{"formula": "In2PAs", "sg": "P3m1", "xc": "GGA-PBEsol", "formation enthalpy [eV per atom]": -0.2}
{"formula": "IrO2", "sg": "P42/mnm", "case": "-1.6% uniaxial strain along [100]", "xc": "GGA-PBE", "volume [Å³/atom]": 11, "experiment": "unstrained IrO2 (P42/mnm): volume 10.68 Å³/atom (diffraction)"}
{"formula": "MoCrTi4N6", "sg": "No. 12", "xc": "GGA-PBEsol", "DOS within ~0.4 eV of EF [states/eV per atom]": 0.458, "spin polarization near EF [%]": 4.74, "largest atomic spin magnetic moment [Bohr magnetons]": 1.759}
{"formula": "GaInCo4", "sg": "No. 187", "xc": "MACE-MPA-0 (machine-learned potential)", "elastic tensor component C44 [GPa]": 20.15}
{"formula": "AlInSc2O6", "sg": "No. 146", "xc": "LDA", "remark": "doubtful: it includes the strain energy of another functional's geometry", "formation enthalpy [eV per atom]": -3.2}
{"formula": "Al3P2As", "sg": "Imm2", "xc": "r²SCAN", "remark": "doubtful: it includes the strain energy of another functional's geometry", "formation enthalpy [eV per atom]": -0.7}
{"formula": "4H-SiC", "sg": "No. 186", "case": "started as P63mc (form 2)", "xc": "r²SCAN", "calculated Eg^dir [eV]": 3.777, "experiment": "SiC (3C, F-43m): smallest direct gap 5.8 eV (X5v-X1c critical point transition, assigned with band calculation, reflectivity)"}
{"formula": "R8 Si", "case": "at 2.5 GPa", "xc": "r²SCAN", "calculated bandgap [eV]": 0.0, "experiment": "Si (phase not stated) at ambient pressure: band gap 1.12 eV (298 K, indirect, bulk)"}
{"formula": "PbSb2Te4", "sg": "I-4m2", "xc": "PET-OMAD-S (machine-learned potential)", "volume [Å³/atom]": 33}
{"formula": "Zn3CdS4", "sg": "No. 156", "xc": "GGA-PBEsol", "cell length a [Å]": 3.854, "c lattice constant [Å]": 12.74, "density ρ [g/cm3]": 4.426, "mean distance to the closest neighbouring atom [Å]": 2.339, "d_min(Cd–first shell) [Å]": 2.464, "maximum first-shell bond length around cadmium [Å]": 2.501}
{"formula": "In2PSb", "sg": "R-3m", "xc": "GGA-PBEsol", "volume [Å³/atom]": 24}
{"formula": "PdSeS", "sg": "No. 29", "xc": "rev-vdW-DF2", "formation enthalpy [eV per atom]": -0.3}